G₀W₀@r2SCAN run on Rb4Ge(P2S6)2 [C2/c], r2SCAN+rVV10 optimized structure finished: computed band gap = 4.01 eV [measured: Rb4Ge(P2S6)2 (monoclinic): band gap = 3.0 eV]
HSE06 run on rutile germanium dioxide [P42/mnm] finished: computed band gap = 3.82 eV [measured: band gap = 4.68 eV (rutile, 10 K, optical absorption)]
revTPSS run on Pr2Te4O11 [C2/c] finished: volume per atom = 15.5 Å³/atom [measured: volume = 14.89 Å³/atom (diffraction)]
OFR2 run on A15 trichromium silicide finished: spin moment of chromium = 0.00 μB
r2SCANh run on Heusler Ru2TiSi finished: computed min. direct gap = 1.21 eV
rev-vdW-DF2 run on NaFeO2 [Pna21] finished: E_form = -1.62 eV atom⁻¹ [measured: formation enthalpy = -698.3 kJ/mol (orthorhombic, 298 K)]
BLYP run on filled skutterudite CaFe4Sb12 finished: E_form = -0.01 eV atom⁻¹
revPBE run on Ba2ZnV2O8 [P21/c] finished: computed band gap = 3.41 eV
optB88-vdW run on LiCu3TiS4 [P-43m] finished: a = 5.497 Å [measured: a = 5.506 Å (single crystal, 293 K, single-crystal X-ray diffraction)]
revPBE run on pyrite-type SiP2 [Pa-3] finished: volume per atom = 16.0 Å³/atom [measured: volume = 15.36 Å³/atom (diffraction)]
LAK run on galena (PbS) [Fm-3m] finished: orientation-averaged shear modulus G = 29.7 GPa, E_iso = 74.9 GPa, polycrystalline Poisson's ratio ν = 0.263, elastic stiffness coefficient c11 = 117 GPa, elastic stiffness coefficient c12 = 20.4 GPa, elastic stiffness coefficient c13 = 20.4 GPa [measured: shear modulus = 31.9 GPa (galena, single crystal, 298 K), Young's modulus = 84 GPa (cubic, polycrystal, 293 K, isotropic average from single-crystal data), Poisson's ratio = 0.28 (300 K, ultrasonic pulse-echo), C11 = 127 GPa (rock salt, 300 K), C12 = 29.8 GPa (300 K)]
HISS run on RbAuI3 [C2/m], on the r2SCAN+rVV10 structure finished: computed min. direct gap = 1.09 eV
r2SCAN's gap plus its shift to 300 K, by r2SCAN's harmonic phonons, and in part a learned potential's expansion of a structure that it relaxed and DFT didn't run on chalcopyrite CuAlS2 [I-42d], on the r2SCAN structure finished: computed band gap = 2.08 eV [measured: band gap = 3.6 eV (chalcopyrite)]
r2SCANh run on orthorhombic lanthanum indate [Pnma] finished: computed min. direct gap = 4.33 eV
HSE06 run on Ba2InSbSe5 [Cmc21] finished: volume per atom = 30.3 Å³/atom [measured: volume = 29.56 Å³/atom (153 K, diffraction)]
LAK run on β-HfB2O5 finished: volume per atom = 8.6 Å³/atom